When ordered CsGeCl1.5I1.5 [P-4m2, #115] (at the lattice parameters of Cs2Sn2Cl3I3) is calculated with GGA-PBEsol, the calculated band gap is 0.94 eV.

We ran SCAN on W4Nb [I4/mmm, #139] and found that its calculated band gap is 0.00 eV.

We ran GGA-PBEsol on CdMnTe2 [Cm, #8] ((001) in-plane biaxial strain of +1.5%, no out-of-plane cell relaxation) and found that its calculated band gap is 0.97 eV. When unstrained CdMnTe2 (alloy, F-43m) is measured, the band gap is 2.2 eV (293 K, optical absorption edge).

When RhCo11 [Pmm2, #25] is calculated with DFT-LDA, the calculated band gap is 0.00 eV.

We ran GW (G₀W₀@PBE) on ordered GaSe0.5S0.5 [R3m, #160] and found that its calculated band gap is 2.11 eV.

We ran GGA-PBE on Hf2Ta2NbC5 [R-3m, #166] (biaxial ε_∥ = -1%, (0001) plane) and found that its calculated band gap is 0.00 eV.

We ran optB88-vdW on HgSiNP [P3m1, #156] (remark: doubtful: the gap is so narrow that the bands may be crossed or inverted) and found that its calculated band gap is 0.11 eV.

When ordered Hf0.5Ti0.5WO4 [Cmmm, #65] (uniaxial [001] strain of +0.5%) is calculated with r2SCAN meta-GGA, the calculated band gap is 0.00 eV.

We ran GW (G₀W₀@PBE) on 2H-tungsten(IV) selenide [P63/mmc, #194] (biaxial ε_∥ = +2.4%, (0001) plane) and found that its calculated band gap is 1.20 eV. Experimentally, unstrained WSe2 (2H, P63/mmc) has a band gap of 1.2 eV.

We ran GGA-PBEsol on CaCdZnO3 [P3m1, #156] ((0001) in-plane biaxial strain of -4.5%, no out-of-plane cell relaxation) and found that its calculated band gap is 0.56 eV.

We ran PBE0@PBE on CsCdAs3O6 [R3, #146] and found that its calculated band gap is 4.54 eV.

We ran HSE06 hybrid DFT on ordered Hf0.25Zr0.5Ti0.25Se2 [P-42m, #111] and found that its calculated band gap is 1.02 eV.

We ran HSE06@PBE on LuSi2NbO8 [I-4m2] (+1.2% biaxial strain in the (100) plane) and found that its calculated band gap is 4.88 eV.

We ran GGA-PBEsol on InGa5NSb5 [Pmm2] and found that its calculated band gap is 0.00 eV.

When Sr2AlTaO6 (strontium aluminum tantalate) [C2/m, #12] (uniaxial [010] strain of -1.5%) is calculated with HSEsol, the calculated band gap is 5.08 eV.

We ran DFT-LDA on K2HfF6 (potassium fluorohafnate) [Fm-3m, #225] and found that its calculated band gap is 7.40 eV.